Task: estimate the HSE result for L12 FeNi3 (Pm-3m).
Answer: elastic stiffness constant C33 254 GPa, elastic stiffness constant C44 143 GPa and elastic stiffness constant C66 143 GPa
Experiment gives it a C44 of 124 GPa (298 K).

Q: What does revPBE+D3 give for strontium chromium oxide (Sr3Cr2O8) (R-3m)?
A: The calculated energy gap is 0.0 eV.

Task: estimate the optB88-vdW result for ScSI (Pmmn).
Answer: heat of formation -1.8 eV per atom

Task: estimate the LDA result for MgAl2O4 spinel (Fd-3m).
Answer: heat of formation -3.3 eV per atom
Measurements on it find a formation enthalpy of -2288 kJ/mol (spinel, 298 K).

Q: What does r²SCAN give for B1 ZrC?
A: The atomic volume is 13 Å3/atom.
In the lab, it shows a volume of 12.98 Å³/atom (298 K, diffraction).

Task: estimate the r²SCAN+D3 result for orthorhombic perovskite NdGaO3 (remark: the highest of several in any direction).
Answer: ωLO(q → 0) 660 cm⁻¹

Q: What does rev-vdW-DF2 give for Ni2P (P-62m)?
A: The atomic volume is 11 Å3/atom.
In experiments on it, the volume is 11.17 Å³/atom (diffraction).

Q: What does r²SCANh give for BiVO2(SeO3)2 (P21/c)?
A: The heat of formation is -1.4 eV per atom.

Task: estimate the revPBE+D3 result for Ba2YInTe5 (Cmc21).
Answer: lattice constant a 4.505 angstrom, unit-cell parameter b 19.883 angstrom and lattice parameter c 13.998 angstrom
As measured, it has a = 4.514, b = 20.087, c = 14.093 Å (153 K, X-ray diffraction, on the paper's own axes).

Task: estimate the OFR2 result for gallium nitride (GaN).
Answer: atomic volume 11 Å3/atom
Experimentally, it has a volume of 11.52 Å³/atom (diffraction).

Q: What does revPBE give for wurtzite CdS?
A: The elastic stiffness constant C33 is 80.2 GPa, the elastic stiffness constant C44 is 15.1 GPa and the elastic stiffness constant C66 is 16.7 GPa.
Experiment gives it a C33 of 93.6 GPa (hexagonal, single crystal, constant electric field), a C44 of 14.87 GPa (hexagonal, single crystal, 298 K) and a C66 of 16.2 GPa (hexagonal, class 6mm).

Q: What does PBE0 give for scandium fluoride (ScF3) (Pm-3m)?
A: The bulk elastic modulus is 98 GPa.
As measured, it has a bulk modulus of 60 GPa (powder, high-pressure diffraction in silicone oil).

Q: What does BEEF-vdW give for body-centered cubic Ta?
A: The lattice constant a is 3.323 angstrom.
Experiment gives Ta (Im-3m) a = 3.3 Å (bcc, 298 K).

Q: What does SCAN give for Zn2MoO4(SeO3) (P21)?
A: The atomic volume is 14 Å3/atom.
In the lab, Zn2MoO4(SeO3) (P21) shows a volume of 13.87 Å³/atom (293 K, diffraction).

Q: What does rVV10 give for natalyite (NaVSi2O6)?
A: The heat of formation is -2.7 eV per atom.

Q: What does HSEsol give for the Nd-Ir compound NdIr2 (Fd-3m)?
A: The atomic volume is 18 Å3/atom.
Experimentally, NdIr2 (Fd-3m) has a volume of 18.33 Å³/atom (diffraction).

Q: What does vdW-DF2 give for terbium vanadium oxide (TbVO4) (I41/amd)?
A: The atomic volume is 14 Å3/atom.
Measurements on TbVO4 (I41/amd) find a volume of 13.44 Å³/atom (diffraction).

Q: What does HSE give for potassium indium selenide (KInSe2) (C2/c)?
A: The lattice constant a is 11.578 angstrom, the unit-cell parameter b is 11.586 angstrom, the lattice parameter c is 15.778 angstrom and the β is 99.53 degrees.

Task: estimate the LC-ωPBE result for orthoferrite SmFeO3 (Pnma) (cell and ions relaxed in r2SCAN+U) (remark: 4f levels left out).
Answer: calculated energy gap 8.9 eV
Measurements on it find an optical gap of 2.06 eV.

Q: What does MS2 give for hexagonal TaSi2?
A: The heat of formation is -0.4 eV per atom.
Experimentally, it has a formation enthalpy of -28.466 kcal/mol (298 K).

Q: What does r²SCAN give for iron titanium oxide (Fe2TiO4) (Imma)?
A: The spin magnetic moment μS on the iron atom is 3.57 Bohr magnetons.
Measurements on Fe2TiO4 (phase not stated) find an ordered moment of 4.2 μB (for Fe, 4.2 K).

Task: estimate the BEEF-vdW result for DyVO4 (I41/amd).
Answer: bulk elastic modulus 124 GPa
Experiment gives it a bulk modulus of 140 GPa (from the elastic constants).

Q: What does SCAN give for covellite CuS (P63/mmc) (remark: the same as without the splitting, since it is a metal in SCAN)?
A: The highest Γ phonon frequency (with NAC) is 446 cm⁻¹.

Q: What does vdW-DF-cx give for ruthenium selenide (RuSe2) (Pa-3)?
A: The heat of formation is -0.5 eV per atom.
Experimentally, it has a formation enthalpy of -161.5 kJ/mol, or -0.5579 eV/atom (pyrite type, 298 K).